{"formula": "ordered Zr0.5Ti0.5O2", "sg": "Cmmm", "xc": "HSE06", "calculated bandgap [eV]": 3.63, "expt.": "Zr0.5Ti0.5O2 (alloy, Pbcn): band gap 3.65 eV (diffuse reflectance at room temperature)"}
{"formula": "1T'-tantalum ditelluride", "sg": "C2/m", "case": "-1% axial strain in the [100] direction", "xc": "LDA", "calculated bandgap [eV]": 0.00, "expt.": "unstrained TaTe2 (C2/m): band gap 0 eV (metallic, no gap)"}
{"formula": "Ge3SiO8", "sg": "P2", "case": "+0.5% biaxial strain in the (001) plane", "xc": "rigid-ion Morse (force field)", "average volume per atom [A^3/atom]": 9.2}
{"formula": "WNb3", "sg": "P4/mmm", "case": "lattice fixed to that of WMo3", "xc": "PBE", "elastic stiffness constant C13 [GPa]": 227.8, "elastic stiffness constant C33 [GPa]": 410.7, "elastic stiffness constant C44 [GPa]": 45.72, "Poisson's ratio ν_H in the Hill approximation": 0.401, "longitudinal sound speed in the polycrystalline material [km/s]": 5.527, "aggregate shear-wave velocity V_S [km/s]": 2.246}
{"formula": "Cd2PCl", "case": "isolated sheet, uniaxially strained in-plane by +1.6%, normal to a shortest lattice vector", "xc": "PET-MAD-S 1.6+D3(BJ) (machine-learned potential)", "strain energy per atom [meV per atom]": 0.878, "uniaxial membrane stress (negative in compression) [N/m]": 0.484}
{"formula": "bismuth antimonate", "sg": "Cmmm", "case": "+2.4% axial strain in the [001] direction", "xc": "PBE", "static k value": 25.3, "expt.": "unstrained BiSbO4 (C2/c): static permittivity 20.1 (powder, dielectric measurement at 1 MHz)"}
{"formula": "ordered Ta0.5Nb0.5N", "sg": "Imm2", "xc": "PBEsol", "average volume per atom [A^3/atom]": 10.6}
{"formula": "tin(II) selenide", "case": "isolated sheet, lattice fixed to that of GeSe", "xc": "HSE06", "calculated minimum vertical band gap [eV]": 1.745}
{"formula": "K3Cu3As2", "sg": "R-3m", "case": "+3% biaxial strain in the (0001) plane", "xc": "LDA", "strain energy per atom [meV per atom]": 6.422, "avg. in-plane stress (+ = tension) [GPa]": 1.427}
{"formula": "hafnium disulphide", "case": "isolated sheet", "xc": "PBE", "average in-plane Young's modulus Y_2D [N/m]": 78.31}
{"formula": "PbSn4S5", "sg": "I4/mmm", "case": "+1.5% equibiaxial strain in (001), other strain components zero", "xc": "PBEsol", "average nearest-neighbor distance ⟨d_NN⟩ [Å]": 2.849, "minimum first-shell distance around S [Å]": 2.823, "maximum distance from S to its first-shell neighbors [Å]": 2.955}
{"formula": "HfVTi2Si4", "sg": "Pmm2", "xc": "PET-OMat-S (machine-learned potential)", "average volume per atom [A^3/atom]": 15.3}
{"formula": "ordered Hf0.25Zr0.25Ti0.5O2", "sg": "C222", "xc": "PBE", "average volume per atom [A^3/atom]": 13.0}
{"formula": "LuTiSi2O7", "sg": "C2/c", "xc": "r2SCAN", "average nearest-neighbor distance at the 6-coordinate Ti site [Å]": 2.126}
{"formula": "Fe4Ni", "sg": "C2/m", "xc": "PET-OMat-S (machine-learned potential)", "remark": "without LO-TO splitting", "top zone-centre optical mode [1/cm]": 296}
{"formula": "Pt2Si", "sg": "P-62m", "case": "+1.2% uniaxial strain along [0001]", "xc": "r²SCAN+rVV10", "DOS within ~0.2 eV of E_F [states/eV per atom]": 0.197, "strain energy per atom [meV per atom]": 0.721, "tension-positive uniaxial stress [GPa]": 1.410}
{"formula": "ordered In0.75Al0.25P0.75As0.25", "sg": "P3m1", "case": "+1.5% strain along [0001], no Poisson relaxation", "xc": "PBEsol", "hole effective mass m_h* harmonically averaged over directions [m₀]": 0.131, "strain energy per atom [meV per atom]": 2.282, "tension-positive uniaxial stress [GPa]": 1.982}
{"formula": "zinc blende silicon carbide", "case": "+2% axial strain in the [110] direction", "xc": "HSE06@PBE", "calculated minimum vertical band gap [eV]": 5.590, "expt.": "unstrained SiC (cubic, F-43m): smallest direct gap 6.0 eV (300 K)"}
{"formula": "La3Sc2N5", "sg": "C2/m", "case": "6 GPa", "xc": "PBEsol", "calculated bandgap [eV]": 0.00}
{"formula": "chromium trichloride", "case": "isolated sheet, lattice fixed to that of CrBr3", "xc": "PBE", "maximum local spin moment [μ_B]": 2.734}
{"formula": "barium aluminum niobate", "sg": "Fm-3m", "xc": "PBE", "average volume per atom [A^3/atom]": 13.0}
{"formula": "CsGeI2Br", "sg": "Pmmm", "case": "biaxially strained by +2% in the (001) plane", "xc": "PBEsol", "hole effective mass m_h* harmonically averaged over directions [m₀]": 0.350, "strain energy per atom [meV per atom]": 3.877, "avg. in-plane stress (+ = tension) [GPa]": 0.831}
{"formula": "ordered NbSe0.5S0.5", "sg": "P-6m2", "case": "lattice fixed to that of V2SeS", "xc": "PBE", "calculated bandgap [eV]": 0.00}
{"formula": "W3Hf4MoSi8", "sg": "Pm", "xc": "PBEsol", "calculated bandgap [eV]": 0.00}
{"formula": "Rb2Li2TeSe3", "sg": "P3m1", "case": "at 0.5 GPa", "xc": "GW (G₀W₀@PBEsol)", "calculated minimum vertical band gap [eV]": 1.717}
{"formula": "PdNiGeSi", "sg": "Pm", "case": "+4.5% equibiaxial strain in (001), other strain components zero", "xc": "SevenNet-0 (machine-learned potential)", "remark": "doubtful: it relaxed to a cell whose proportions differ from the given one's by over 8%", "strain energy per atom [meV per atom]": 42.39, "avg. in-plane stress (+ = tension) [GPa]": 6.454}
{"formula": "SrAl2PbO6", "sg": "R32", "xc": "PBE", "formation energy [eV/atom]": -2.28}
{"formula": "RuMoN2", "sg": "R-3m", "case": "4 GPa", "xc": "LDA", "DOS within ~0.2 eV of E_F [states/eV per atom]": 0.664, "⟨v_F⟩ [10⁵ m/s]": 4.802}
{"formula": "Pb2ZrNbO6", "sg": "Pmm2", "xc": "PBEsol", "calculated density [g/cm^3]": 8.314, "average nearest-neighbor distance ⟨d_NN⟩ [Å]": 2.106, "a [Å]": 4.108, "b-axis length [Å]": 8.165, "unit cell dimension c [Å]": 4.136, "average nearest-neighbor distance at the 4-coordinate Pb site [Å]": 2.581}
{"formula": "CoNi", "sg": "R-3m", "xc": "PBEsol", "a [Å]": 2.443, "unit cell dimension c [Å]": 12.06, "calculated density [g/cm^3]": 9.405, "average nearest-neighbor distance ⟨d_NN⟩ [Å]": 2.443}
{"formula": "MoPb2", "sg": "P6222", "xc": "PBEsol", "remark": "without LO-TO splitting", "top zone-centre optical mode [1/cm]": 156}
{"formula": "alpha-MgH2", "sg": "P42/mnm", "xc": "PBE+D4", "electron effective mass m* [m₀]": 0.49}